Simulation summary

Task: estimate the r²SCAN result for YNi in Pm-3m (same cell size and shape as YPt).
Answer: density of states within about 0.2 eV of the Fermi level 0.715 states/eV per atom, mean Fermi velocity 6.042 10⁵ m/s, largest spin moment on one atom 0.000 μB, Drude plasma energy (mean over directions) 5.854 eV and resistivity times mean free path, ρλ (mean over directions) 8.934 10⁻¹⁶ Ω m²

Q: What does r²SCAN+D3(BJ) give for ZrTaSnS6 in P3m1 (at 1 GPa)?
A: The density of states within about 0.2 eV of the Fermi level is 0.274 states/eV per atom.

Task: estimate the LDA result for Cd<sub>2</sub>La<sub>3</sub>In in P4/mmm (remark: doubtful: the average over energy may be far from the value at the Fermi level itself, and can even change the other way).
Answer: density of states within about 0.2 eV of the Fermi level 1.339 states/eV per atom

Q: What does r²SCAN give for TaAu in P4/nmm (-2.4% axial strain in the [100] direction)?
A: The density of states within about 0.2 eV of the Fermi level is 0.743 states/eV per atom, the mean Fermi velocity is 5.205 10⁵ m/s and the uniaxial stress, positive in tension is -5.204 GPa.

Q: What does r²SCAN+rVV10 give for Na<sub>2</sub>RuBr<sub>6</sub> in R-3?
A: The density of states within about 0.2 eV of the Fermi level is 0.518 states/eV per atom, the spin polarisation near the Fermi level is -100 % and the largest spin moment on one atom is 1.459 μB.

Task: estimate the r²SCAN+SOC result for TiGeSi in Cmmm.
Answer: density of states within about 0.2 eV of the Fermi level 0.799 states/eV per atom

Task: estimate the rMS-RPBEl result for Zr4TiZn in P4/mmm.
Answer: density of states within about 0.2 eV of the Fermi level 1.233 states/eV per atom

Task: estimate the LDA result for Sr<sub>2</sub>Mg<sub>2</sub>PdPtSi<sub>4</sub> in C222 (+0.75% biaxial strain parallel to (100)).
Answer: density of states within about 0.2 eV of the Fermi level 0.313 states/eV per atom, energy relative to the unstrained cell 1.192 meV/atom and mean in-plane stress, positive in tension 1.420 GPa

Q: What does WC give for ordered Ba<sub>0.5</sub>Sr<sub>0.5</sub>PdGa in P-3m1?
A: The density of states within about 0.2 eV of the Fermi level is 0.651 states/eV per atom.

Q: What does OFR2 give for Co<sub>3</sub>CuAl<sub>2</sub> in P4mm (+3% biaxial strain parallel to (001))?
A: The density of states within about 0.2 eV of the Fermi level is 0.718 states/eV per atom, the spin polarisation near the Fermi level is -38.95 %, the largest spin moment on one atom is 1.528 μB, the energy relative to the unstrained cell is 8.789 meV/atom and the mean in-plane stress, positive in tension is 4.317 GPa.

Q: What does PBEsol give for W<sub>4</sub>Nb<sub>3</sub> in R-3m?
A: The density of states within about 0.2 eV of the Fermi level is 0.475 states/eV per atom, the shear modulus (Hill average) is 103.6 GPa, the Young's modulus (Hill average) is 274.3 GPa, the elastic constant C11 is 393.8 GPa, the elastic constant C12 is 185.3 GPa and the elastic constant C13 is 201.2 GPa.

Q: What does r²SCAN give for La<sub>2</sub>Cu in R-3m?
A: The density of states within about 0.2 eV of the Fermi level is 1.325 states/eV per atom, the mean Fermi velocity is 3.131 10⁵ m/s, the Drude plasma energy (mean over directions) is 4.136 eV, the Drude plasma energy (in the basal plane) is 3.757 eV, the Drude plasma energy (along c) is 4.806 eV and the resistivity times mean free path, ρλ (mean over directions) is 11.32 10⁻¹⁶ Ω m².

Q: What does BLYP give for LaRhNi in Imma?
A: The density of states within about 0.2 eV of the Fermi level is 0.658 states/eV per atom.

Task: estimate the r²SCAN+rVV10 result for delafossite PdCoO<sub>2</sub>.
Answer: density of states within about 0.2 eV of the Fermi level 0.118 states/eV per atom, Drude plasma energy (mean over directions) 3.827 eV, Drude plasma energy (in the basal plane) 4.684 eV, resistivity times mean free path, ρλ (mean over directions) 23.14 10⁻¹⁶ Ω m², resistivity times mean free path, ρλ (in the basal plane) 15.45 10⁻¹⁶ Ω m² and resistivity times mean free path, ρλ (along c) 5164 10⁻¹⁶ Ω m²
When PdCoO2 (R-3m) is measured, the plasma energy is 4.09 eV (single crystal, in the basal plane, Drude fit to the optical conductivity).

Task: estimate the LDA result for MgNiO<sub>2</sub> in I4<sub>1</sub>/amd (+2% biaxial strain parallel to (001)) (remark: not the ground state).
Answer: density of states within about 0.2 eV of the Fermi level 0.509 states/eV per atom, spin polarisation near the Fermi level 19.78 % and largest spin moment on one atom 0.726 μB

Task: estimate the LDA result for Ti<sub>2</sub>AlCu in P4/mmm (same cell size and shape as Ti<sub>2</sub>AlAg).
Answer: density of states within about 0.2 eV of the Fermi level 1.286 states/eV per atom, mean Fermi velocity 2.808 10⁵ m/s and largest spin moment on one atom 0.000 μB